tetragonal Mo2N by DFT-PBEsol → formation energy -0.41 eV/atom; vs expt.: formation enthalpy = -81.89 kJ/mol (powder, 298 K, combustion calorimetry)
Mg24Al15AsN32 (P1), no spin by r2SCANh → computed band gap 2.73 eV
Nb3Sb(211) slab (Pm-3n) by the study of adsorption in HSE06 (starting from r2SCAN's structures) → adsorption energy of H by HSE06 -1.23 eV, adsorption energy of S by HSE06 -3.77 eV, adsorption energy of H less that of S by HSE06 2.54 eV
Sb2Te3 (R-3m), V on Sb's site by the study of a defect (r2SCAN+rVV10, against HSE06's band edges) → defect's formation energy in mid-gap, under the growth that favours it 0.03 eV, defect's formation energy in mid-gap on its cheapest site, under the growth that favours it 0.03 eV
Ba2Cu2HfSe5 (C2/m) by r2SCANh → volume 25.1 Å³/atom
CsU3O9 (P6/mmm) by DFT-r2SCAN (remark: the magnetic order is undecided) → net magnetic moment 0.08 μB/atom
Y3Ga5O12 (Ia-3d), face: (0 0 1) by DFT-PBEsol → surface energy of the lowest termination of (001) 1.342 J/m²
Ba3SnP3 (P2_1/c) by r2SCAN+rVV10 (remark: without LO-TO splitting) → highest zone-center phonon frequency 332 cm-1
ZnBeO2 (I-42d) by diffusion Monte Carlo on cohesion (with LDA's fixed nodes) → cohesive energy by diffusion Monte Carlo 4.95 eV per atom
ZnAlSbTe(01-15) slab (R3m) by DFT-r2SCAN (remark: may be polar) → surface energy 0.67 J/m2
CuPtPS2 (Cmc2_1) by derived from HSE06, and from the study of doping limits (r2SCAN, against HSE06's band edges) → span between the two doping limits 2.48 eV
RbMgP (P4/nmm) by the study of doping limits (r2SCAN, against HSE06's band edges) → n-type doping limit below the conduction-band bottom 0.04 eV, p-type doping limit above the valence-band top -0.27 eV
PdGa (P213), neutral Pd vacancy by DFT (LDA) → change of the net moment by a vacancy 0.00 μB
Pd8As2Te (C2/m) by DFT-r2SCAN → formation energy -0.34 eV/atom
ThMoSi2(112) slab (Pnma) by r2SCAN+rVV10 → work function 4.14 eV
Ti3CSb(011) slab (Cmcm) by DFT-r2SCAN → surface energy 1.79 J/m2
HfWO4 (P2/c) by DFT-r2SCAN → volume 11.9 Å³/atom
Ruddlesden-Popper Sr2HfO4 (I4/mmm) by r2SCAN+rVV10 → formation energy -3.49 eV/atom
TaTe5 (Cmcm) by r2SCAN+D4 → bulk modulus 21 GPa
Cu2ZnSiTe2Se2 (C2) by r2SCAN+rVV10 → formation energy -0.33 eV/atom
L12 VIr3(111) slab by DFT-PBEsol → surface energy 2.89 J/m2
Ag2SnSe3 (Cc) by r2SCAN+rVV10 → net magnetic moment 0.00 μB/atom
Sc6FeSb2 (P-62m) by DFT-PBEsol → net magnetic moment 0.00 μB/atom
Fe15GaGe4 (P4/mmm) by DFT-r2SCAN → density 8.13 g/cm³, energy above competing phases 0 meV/atom, cohesive energy 4.50 eV/atom, states at Fermi level 0.38 per eV per atom
Zr4N5(310) slab (I4/m) by DFT-r2SCAN (remark: on (310), next to N and Zr) → barrier to splitting gaseous H2 in r2SCAN 0.087 eV, barrier to splitting adsorbed H2 in r2SCAN 0.23 eV, transition-state energy for splitting H2 in r2SCAN 0.09 eV, energy of H2's fragments side by side in r2SCAN -0.44 eV
InGa2As3 (Cc), Ba on the In site by the study of a defect (r2SCAN+rVV10, against HSE06's band edges) → defect's formation energy in mid-gap, under the growth that favours it 3.04 eV, defect's formation energy in mid-gap on its cheapest site, under the growth that favours it 3.04 eV
Y2PtGe(100) slab (P2_1/m) by DFT-PBEsol → work function 3.10 eV
BaZn2O3 (Cmc2_1) by HSEsol → net magnetic moment 0.00 μB/atom
CsSc3Te4 (P6_3/mmc) by r2SCAN+rVV10 → formation energy -1.39 eV/atom
Zn2MnO4 (Pbam) by DFT-r2SCAN → density 6.09 g/cm³, energy above competing phases 70 meV/atom, cohesive energy 4.27 eV/atom
FeCo3B4 (Pm) by DFT-r2SCAN → formation energy -0.26 eV/atom
hexagonal perovskite Ba5Ta4O15 by DFT (LDA) → shear modulus 74 GPa, Young's modulus 189 GPa